DFT results

At the PBE level, double perovskite OsNiCa2O6 shows a volume of 12 Å³/atom.
At the r²SCAN level, TcReRa2O6 (No. 225) shows a volume of 14 Å³/atom.
At the HSE06 level, CoFe3O6 (R3) shows a volume of 10 Å³/atom.
According to HSE06, AuTlF6 (No. 166) has a volume of 18 Å³/atom. In experiments on AuTlF6 (P41212), the volume is 14.27 Å³/atom (diffraction).
According to r2SCANh, GaZn2LiO4 (No. 7) has a volume of 11 Å³/atom.
At the r2SCAN+D4 level, Bi2O2Se (No. 12) shows a volume of 21 Å³/atom. As measured, Bi2O2Se (I4/mmm) has a volume of 18.49 Å³/atom (diffraction).
According to r²SCAN, LuNaCs2F6 (No. 225) has a volume of 18 Å³/atom.
According to PBE, Nb3UB6 (No. 160) has a volume of 11 Å³/atom.
At the rev-vdW-DF2 level, ordered CsI0.25Br0.75 (No. 221) shows a volume of 50 Å³/atom.
At the r²SCAN level, BeSrSbH (No. 156) shows a volume of 19 Å³/atom.
According to r²SCAN, Zn2RuSr (No. 166) (no spin) has a volume of 19 Å³/atom.
According to r2SCAN+rVV10, NaLiGeS3 (P31) has a volume of 22 Å³/atom.